DFT results

According to PBEsol0, ordered Cd₀.₇₅Zn₀.₂₅S in No. 215 (under 6 GPa) has a computed E_gap of 3.05 eV.
According to MACE-MPA-0 (machine-learned potential), ScTaO₂ in No. 58 (under biaxial strain of +1% in the (100) plane, other dimensions fixed) (remark: doubtful: it relaxed to a cell whose proportions differ from the given one's by over 8%) has a strain energy of 3.848 meV atom⁻¹ and a mean in-plane stress σ∥ (positive = tensile) of 5.232 GPa.
At the rigid-ion Morse (force field) level, Mg₆ZnO₇ in No. 12 (under biaxial strain of -1% in the (100) plane) shows a volume per atom of 9.3 Å3/atom.
At the PBE+D3(BJ) level, Au₂SO₄ in No. 70 (remark: doubtful) shows an εs of 5.7.
At the PET-OMat-S (machine-learned potential) level, ErYInCd in No. 216 shows a softest optical mode frequency at q = 0 (negative if unstable) of 96.60 1/cm.
At the PBE level, ZnCu₃S₄ in No. 99 (remark: doubtful: it includes the strain energy of another functional's geometry) shows an enthalpy of formation of -0.06 eV atom⁻¹.
According to HSE06, Ce3ZrO8 in P4/mmm has a computed Eg (direct) of 3.585 eV.
According to SCAN, h-BN in P63/mmc (-0.8% uniaxial strain along [1-100]) (remark: doubtful) has a harmonic average of the effective mass of holes over crystal directions of 1.183 mₑ.
Experiment gives GeTe (Fm-3m) a volume of 27.27 Å³/atom (diffraction). At the SCAN level, cubic GeTe in Fm-3m shows a volume per atom of 25.9 Å3/atom.
According to PBE, MgZn₄S₃Se₂ in No. 160 (+2.4% [1-100] uniaxial strain, lateral dimensions fixed) has a computed E_gap of 1.33 eV.
At the Stillinger-Weber (force field) level, Hg₃S₂Se in No. 156 (under 2 GPa) shows a volume per atom of 25.3 Å3/atom.
According to HSE06, SrCeO₃ in No. 156 (under biaxial strain of -3% in the (0001) plane) has a computed E_gap of 3.61 eV.